Calculated properties

- ScZrRuCo (P4mm), (100)-plane biaxial strain: -1.2%: PET-OMat-S (machine-learned potential) volume 16.2 Å³/atom
- AgCd2AlS4 (I-42m): r2SCAN+rVV10+SOC volume 22.9 Å³/atom
- MgCd4S5 (R3m): vdW-DF2 volume 27.1 Å³/atom
- Ag2ZnPbS4 (I-4): r²SCAN volume 23.7 Å³/atom
- Cd3Cu3S2Se4 (P-3m1): PBEsol volume 18.2 Å³/atom
- Cs2MoO2S2 (C2/c): r2SCAN+D3(BJ) volume 28.0 Å³/atom
- calcium silicofluoride (Fm-3m): PBEsol volume 15.3 Å³/atom
- GeSi3 (R-3), (0001)-plane biaxial strain: -0.5%: PBEsol volume 18.5 Å³/atom
- Pd3Hg (I4/mmm): PET-OMAD-S (machine-learned potential) volume 15.7 Å³/atom
- Mg2Hg3STe4 (R3m): MACE-MPA-0 (machine-learned potential) volume 34.1 Å³/atom
- B4N3As (P3m1), (0001)-plane biaxial strain: +1.2%: BLYP volume 8.2 Å³/atom
- FrRbK2OBr2 (I4mm): PET-MAD-S 1.6 (machine-learned potential) volume 36.2 Å³/atom
- Ta5W4 (P-3m1): HSE06 volume 16.9 Å³/atom
- Co2P2SeS (P21): HSE06 volume 13.7 Å³/atom
- Sn3TeSe5 (R3), (0001)-plane biaxial strain: +0.75%: r2SCAN+rVV10 volume 27.7 Å³/atom
- Bi3AlSe6 (R3m): r2SCAN+D3(BJ)+SOC volume 26.9 Å³/atom
- Sn3PbSSe2Te (Pmm2): HSE06 volume 28.8 Å³/atom
- InBNP (P3m1), at 7.5 GPa: HSE06 volume 13.1 Å³/atom
- KSnFI2 (P21/m): SevenNet-l3i5+D3(BJ) (machine-learned potential) (remark: doubtful: it relaxed to a cell whose proportions differ from the given one's by over 8%) volume 31.8 Å³/atom
- SnI2 (C2/m): LDA volume 35.9 Å³/atom
- ZrTiRuN3 (P312): HSE06 volume 10.4 Å³/atom
- AgHg2BSe4 (I-4), (001)-plane biaxial strain: +0.8%: PBEsol volume 23.6 Å³/atom
- In7P2As2Sb3 (R3m), -2.4% strain applied along the [0001] axis: PET-OMat-S (machine-learned potential) volume 31.2 Å³/atom
- Ta2FeCoPt4 (Cmmm): HSE06 volume 14.8 Å³/atom
- germanium(IV) sulfide (P42/nmc): r2SCAN+rVV10 volume 22.1 Å³/atom; vs measured: GeS2 (I-42d): volume 22.88 Å³/atom (diffraction)
- Ga2NAs (P3m1), +0.5% biaxial strain in the (0001) plane: rMS-RPBEl volume 17.3 Å³/atom
- Al4TiO8 (C2/m): rigid-ion Morse (force field) volume 9.8 Å³/atom
- PtSnTe3S (P3m1), -0.5% strain applied along the [11-20] axis: rVV10 volume 27.0 Å³/atom
- zincblende cadmium(II) selenide (F-43m), +3% strain applied along the [110] axis: HSE06 volume 29.2 Å³/atom; vs measured: unstrained CdSe (P63mc): volume 28.05 Å³/atom (diffraction)
- BaPdAgZn (R3m): HISS+SOC volume 25.4 Å³/atom
- ZrVS3Se (P3m1): rev-vdW-DF2 volume 20.5 Å³/atom
- CsLiZnSe2 (I-4m2): r2SCAN+D3(BJ) volume 25.3 Å³/atom